First-principles data

When RaMnO4B in P-6 is calculated with r2SCAN+U+rVV10, the calculated smallest direct band-gap energy E_g,dir is 1.71 eV.
When Rh8P3 in Pm-3m is calculated with r2SCAN, the E_f is -0.45 eV atom⁻¹.
When Na4FeOF4 in I4/mmm is calculated with HSE06, the calculated VBM–CBM gap is 3.06 eV.
When Bi2CsF7 in R-3m is calculated with r2SCAN, the average volume per atom is 18.5 A^3/atom.
We ran r2SCAN+rVV10 on CrSeI in P6_3mc and found that its calculated smallest direct band-gap energy E_g,dir is 1.24 eV.
We ran r2SCAN+rVV10 on ZrSr2Cl8 in C2/c and found that its net spin moment is 0.00 μB per atom.
When AgCsAt2 in Cmcm is calculated with r2SCAN+rVV10, the average volume per atom is 42.7 A^3/atom.
When KEu2Ta3O10 in P4/mmm is calculated with r2SCAN (remark: the magnetic order is undecided), the net spin moment is 0.86 μB per atom.
We ran PBE on Re3As7 in Im-3m and found that its average volume per atom is 17.3 A^3/atom. In the lab, it shows a volume of 16.55 Å³/atom (diffraction).
When Li2Ti3Ag5 in P4/nmm is calculated with PBEsol, the crystallographic density D_x is 6.94 g/cm^3 and the DOS(E_F) is 0.38 per eV per atom.
When CrYF6 in Fm-3m is calculated with r2SCAN+U, the crystallographic density D_x is 3.12 g/cm^3 and the formation energy with respect to competing phases is 47 meV per atom.
We ran HSE06 on BeLiSi3N5 in P2_1 and found that its calculated VBM–CBM gap is 6.29 eV.
When K3AuO in Pm-3m is calculated with r2SCAN+rVV10, the crystallographic density D_x is 3.95 g/cm^3, the formation energy with respect to competing phases is 31 meV per atom and the E_coh is 2.69 eV atom⁻¹.
When MoNb in Cmmm is calculated with r2SCAN, the average volume per atom is 16.7 A^3/atom.
When LiF·2H2O in Pna2_1 is calculated with r2SCAN, the net spin moment is 0.00 μB per atom.
When Fe2Cs3F9 in P6_3/mmc is calculated with HSE06, the decrease in HSE06 E_g on switching to the FM configuration is 0.03 eV and the HSE06 band gap E_g for ferromagnetic ordering is 5.13 eV.
We ran r2SCAN on rocksalt rubidium fluoride in Fm-3m and found that its net spin moment is 0.00 μB per atom.
When Tl2Mg3Se4 in Ibam is calculated with HSE06, the calculated VBM–CBM gap is 2.67 eV.
We ran r2SCAN+D4 on NH4PCl4 in P1 and found that its E_f is -0.72 eV atom⁻¹.
When CaLiN in Cmcm is calculated with r2SCAN, the crystallographic density D_x is 2.23 g/cm^3, the formation energy with respect to competing phases is 41 meV per atom and the E_coh is 3.55 eV atom⁻¹.
When ZrB2 in Pm-3m is calculated with r2SCAN, the average volume per atom is 11.2 A^3/atom. In experiments on ZrB2 (P6/mmm), the volume is 10.18 Å³/atom (diffraction).
We ran r2SCAN+rVV10 on PtK35F39 in P4/m and found that its E_f is -2.87 eV atom⁻¹.
We ran r2SCAN+rVV10 on magnesium ferrite in P-3m1 and found that its E_f is -2.01 eV atom⁻¹. In experiments on MgFe2O4 (Fd-3m), the formation enthalpy is -1438 kJ/mol (298 K).
When antiperovskite Ca3SbN is calculated with r2SCAN, the crystallographic density D_x is 3.73 g/cm^3, the formation energy with respect to competing phases is -130 meV per atom and the E_coh is 4.02 eV atom⁻¹.